Calculated properties

| crystal | space group | system | functional | remark | result | measured |
|---|---|---|---|---|---|---|
| body-centered cubic Ta | - | (110) surface, 16.3 Å film | DFT-PBEsol | - | work function 4.83 eV | work function = 4.8 eV (bcc, single crystal, (110) face, thermionic emission) |
| Ag | - | (0001)-oriented slab, about 7 Å thick, with Ni for the outermost Ag | RPBE | - | work function 4.56 eV | - |
| YPb2VO6 | Amm2 | (010) surface, 9.3 Å film | vdW-DF | doubtful: it includes the strain energy of another functional's geometry | surface energy 0.74 J/m2 | - |
| HfNiSi<sub>2</sub> | Pmn2<sub>1</sub>, orthorhombic | - | DFT-r2SCAN | - | density of states within about 0.2 eV of the Fermi level 0.271 states/eV per atom | - |
| SiO<sub>2</sub> | - | (10-10)-oriented slab, about 7 Å thick | HSE06@PBE | - | calculated band gap 4.03 eV | - |
| Fe | Fm-3m, cubic | (111) surface, 3.9 Å film | DFT (LDA) | doubtful | calculated band gap 0.00 eV | bulk Fe (Im-3m): band gap = 0 eV (a metal, no gap) |
| MgSiN<sub>2</sub> | P3m1, trigonal | - | LAK | - | calculated band gap 2.24 eV | MgSiN2 (wurtzite-type superstructure, orthorhombic, Pna21): band gap = 5.6 eV (powder, X-ray absorption and emission spectroscopy) |
| TiNbCu<sub>2</sub> | P4mm, tetragonal | (110) surface, 8.8 Å film | WC | - | calculated band gap 0.00 eV | - |
| NbSnS<sub>4</sub> | C2/m, monoclinic | free-standing 2D crystal, 2 layers | DFT-PBE | - | density of states within about 0.2 eV of the Fermi level 0.433 states/eV per atom | - |
| WCo<sub>3</sub> | Pm-3m, cubic | (111) surface, 8.3 Å film | revPBE | - | work function 4.68 eV | - |
| Co2GaSn | P4/mmm | (110) surface, 8.6 Å film | DFT-PBE | - | mean distance to the nearest neighbour 2.525 Å; distance between the film's outermost nuclei 7.127 Å; shortest distance between two atoms 2.452 Å | - |
| Si<sub>2</sub>CGe | R3m, rhombohedral | neutral C monovacancy (V<sub>C</sub>), 28-atom cell, from the pure elements | DFT-r2SCAN | - | formation energy -0.59 eV | - |
| Ga<sub>2</sub>AlP<sub>2</sub>As | Imm2, orthorhombic | - | PET-OMat-S (machine-learned potential) | - | bulk modulus 72 GPa | - |
| PdS<sub>2</sub> | Pbca, orthorhombic | neutral Pd self-interstitial (Pd<sub>i</sub>), 24-atom cell, S-rich | DFT-PBE | doubtful: it includes the strain energy of another functional's geometry | formation energy 2.67 eV | - |
| Ta<sub>2</sub>AsP | Imm2, orthorhombic | (010) surface, 10.2 Å film | DFT-PBEsol | - | surface energy 2.85 J/m2 | - |
| MgCd<sub>2</sub>S<sub>3</sub> | Imm2, orthorhombic | - | DFT-r2SCAN | - | lattice constant a 4.108 Å; lattice constant b 12.31 Å; lattice constant c 5.796 Å; density 3.912 g/cm³; mean distance to the nearest neighbour 2.478 Å; shortest distance between two atoms 2.441 Å | - |
| Zr<sub>5</sub>SiSb<sub>3</sub> | P6<sub>3</sub>/mcm, hexagonal | - | r2SCAN+rVV10 | - | density of states within about 0.4 eV of the Fermi level 0.431 states/eV per atom | - |
| bct Sn | I4/mmm, tetragonal | (001) surface, 10.5 Å film | MACE-MPA-0 (machine-learned potential) | doubtful | surface energy 0.35 J/m2 | Sn (I41/amd): mean surface energy = 0.685 J/m² (at the melting point) |
| ferroelectric LiTaO3 | R3c | (11-20) surface, 7.7 Å film | DFT-PBE | - | electron affinity 3.86 eV | - |
| CaCoAuAl9 | P-6m2 | neutral Al vacancy (2-fold site), 24-atom cell | DFT-PBEsol | - | density of states within about 0.4 eV of the Fermi level 0.297 states/eV per atom | - |
| orthorhombic ZnGeN<sub>2</sub> | - | (100) surface, 8.3 Å film | HSE06@PBE | - | electron affinity 4.21 eV | - |
| GePb<sub>3</sub>C<sub>3</sub>Sn | Cm, monoclinic | - | PET-OMAD-S (machine-learned potential) | - | bulk modulus 79 GPa | - |
| In<sub>2</sub>SiGeO<sub>7</sub> | Cm, monoclinic | - | PBEsol+D3(BJ) | - | hole mass (harmonic mean over directions) 1.908 m_e | - |
| Ba<sub>2</sub>ZrPbO<sub>6</sub> | P4/mmm, tetragonal | - | DFT-PBE | - | lattice constant a 4.294 Å; lattice constant c 8.550 Å; density 7.047 g/cm³; mean distance to the nearest neighbour 2.301 Å; mean distance from Pb to its 6 nearest neighbours 2.163 Å | - |
| LaAlO3 | I4/mcm | Ba substituting for La, 12.5% Ba | DFT-PBEsol | - | lattice constant a 5.363 Å; lattice constant c 7.598 Å; mean distance from the doped site to its 12 nearest neighbours 2.758 Å; change in volume per atom 0.990 % | - |
| In<sub>3</sub>Al<sub>2</sub>P<sub>5</sub> | Imm2, orthorhombic | - | DFT (LDA) | - | formation energy -0.38 eV/atom | - |
| TiSi | Cmmm, orthorhombic | (010) surface, 8.4 Å film | r2SCAN+rVV10 | - | work function 3.61 eV | - |
| PtS<sub>2</sub> | P-3m1, trigonal | - | PET-OMat-S+D3(BJ) (machine-learned potential) | - | volume 17.3 Å³/atom | volume = 18.26 Å³/atom (diffraction) |
| Sn4GeSeTe4 | R3m | (11-20) surface, 6.5 Å film | WC | doubtful: it includes the strain energy of another functional's geometry | surface energy 0.46 J/m2 | - |
| TaNb<sub>2</sub>WO<sub>8</sub> | P-1, triclinic | - | DFT-PBEsol | - | volume 11.5 Å³/atom | - |
| wurtzite AlN | P63mc | (10-10) surface, 10.8 Å film | PBE0@PBE | - | calculated smallest direct gap 4.660 eV | bulk AlN (P63mc): band gap = 6.1 eV |
| GaAlAsSb | Pm, monoclinic | neutral Al-on-As antisite (Al<sub>As</sub>) (site 1 of 4), 32-atom cell, from the pure elements | DFT-PBE | doubtful: it includes the strain energy of another functional's geometry | formation energy 2.61 eV | - |